Calculated properties

At the PET-OMat level, trigonal C₉GdHf₁₆N₃₆V (space group P3) (temperature: 1600) shows a difference between the highest and lowest coefficients of linear thermal expansion along the lattice axes over 300–1600 K, from molecular dynamics with a universal machine-learning interatomic potential of 3.0 ppm/K.
When TaTe2 (C2/m) is measured, the volume is 26.32 Å³/atom (diffraction). According to r2SCAN meta-GGA, tetragonal TaTe₂ (space group I4/mmm) has a V/N of 27 Å^3/atom.